DFT results

Formula	Symmetry	Functional	Average volume per atom [Å^3/atom]	lab value
CoRu2Ni2Si10	Imm2	MACE-MPA-0 (machine-learned potential)	14.1	-
WZ InP	-	GFN1-xTB (tight binding)	26.7	InP (F-43m): volume 25.27 Å³/atom (diffraction)
Sn2PbSi	P21/m	PBEsol	32.2	-
zinc-blende Si0.5Ge0.5	-	PBE	21.9	-
fcc Au	-	PET-OMAD-S (machine-learned potential)	16.9	volume 16.96 Å³/atom (diffraction)
Hg3Zn3TeS2Se3	P31m	PBE	26.6	-
FeSb2	Pnnm	PET-OMat-S (machine-learned potential)	20.4	volume 20.32 Å³/atom (diffraction)
InGa3PBi3	R3m	PBE	31.5	-
Si2GeC	I212121	PBEsol	15.2	-
W2Ag	P-3m1	PBE	16.5	-
ordered PbTe0.75S0.25	Pm-3m	PBE	33.8	-
ordered Zn0.5Cd0.5S	P-4m2	LDA	21.2	-
NbCo2SbS2	Pmn21	PBEsol	15.9	-
Co2NiPtSi8	P2/m	PET-OMat-S (machine-learned potential)	13.7	-
ordered Ga0.5Al0.5As0.25P0.75	Pm	PBEsol	20.9	-
Cd3Se2S	Cmc21	PBEsol	27.0	-
HfSnO4	P21212	PBEsol	12.0	-
ordered PbS0.2Se0.4Te0.4	R3m	PBEsol	29.7	-
SrAu2O4	I41/a	revPBE	15.0	volume 13.88 Å³/atom (diffraction)
ordered Hf0.5Zr0.5Al3	Cmcm	SevenNet-0 (machine-learned potential)	17.3	-
M'-type YTaO4	-	PBE	12.5	volume 12.22 Å³/atom (diffraction)
Hf2ZrC3	P-3m1	PET-OMAD-S (machine-learned potential)	12.4	-
Ga2S2Te	I41md	r2SCAN+rVV10	25.3	-
Zr4CAs4	I4/mmm	PBEsol	25.7	-